At the GFN1-xTB (tight binding) level, Zr4SeS in C2/m shows a volume of 25.7 Å³ per atom. According to HSE, the strontium cadmium antimonide SrCdSb2 in No. 129 has a volume of 29.8 Å³ per atom. According to AM05, Ca2ZrSiO6 in P4/mmm (2 + 2 superlattice) has a volume of 11.8 Å³ per atom. According to PET-OMat-S (machine-learned potential), the manganese ruthenium arsenide MnRuAs4 in No. 10 has a volume of 16.5 Å³ per atom. At the HSE level, stannite CdCu2GeSe4 in No. 121 shows a volume of 23.4 Å³ per atom. According to GGA-PBEsol, ordered Ba0.5Sr0.5NiZnGe2 in No. 21 has a volume of 18.8 Å³ per atom. According to GGA-PBEsol, Sr2Ag4ZnGe3 in P-4m2 has a volume of 21.0 Å³ per atom. At the HSE12+SOC level, the barium silver sulfide BaAgS2 in No. 63 shows a volume of 26.4 Å³ per atom. According to PET-OMAD-S (machine-learned potential), Sc3Sb2Te in No. 164 has a volume of 24.5 Å³ per atom. According to HSE12, AgNiIn2 in P-6m2 has a volume of 18.4 Å³ per atom. At the r²SCAN level, Ni2Pt4CoMnFe4 in No. 99 (superlattice with a 2 + 2 repeat) shows a volume of 13.2 Å³ per atom. According to GGA-PBEsol, In2Se in R-3m has a volume of 26.3 Å³ per atom. According to LDA, Ba2HFI2 in No. 11 (superlattice with a 2 + 2 repeat) has a volume of 26.8 Å³ per atom. According to MACE-MPA-0 (machine-learned potential), the silver copper gold bromide AgCuAuBr4 in No. 82 (remark: doubtful: it relaxed to a cell whose proportions differ from the given one's by over 8%) has a volume of 31.6 Å³ per atom. At the GGA-PBEsol level, PdRu in P-6m2 (3 + 3 superlattice) shows a volume of 13.9 Å³ per atom. At the optB88-vdW level, intermetallic MoPd2 in No. 139 shows a volume of 15.3 Å³ per atom. According to r2SCAN+rVV10, PdNiTl2Cs2Se4 in No. 31 (superlattice with a 2 + 2 repeat) has a volume of 28.9 Å³ per atom. According to HSE, intermetallic Sc4AuCu2Cd in No. 166 has a volume of 19.2 Å³ per atom. At the GGA-PBEsol level, ordered TlKSe0.5S0.5 in No. 14 (superlattice with a 2 + 2 repeat) shows a volume of 30.3 Å³ per atom. At the BLYP level, LuLaCa4Ge2N2 in No. 123 (superlattice with a 1 + 1 repeat) shows a volume of 22.9 Å³ per atom. At the MACE-MPA-0 (machine-learned potential) level, intermetallic Mn3Ni in No. 187 shows a volume of 11.1 Å³ per atom. According to r²SCAN, C15 Cr2Nb has a volume of 13.7 Å³ per atom. In the lab, it shows a volume of 14.13 Å³/atom (diffraction). According to HSEsol, the cesium barium antimonide CsBaSb in No. 194 has a volume of 40.5 Å³ per atom. According to HSE, SrSe2Te in P-421m has a volume of 27.7 Å³ per atom.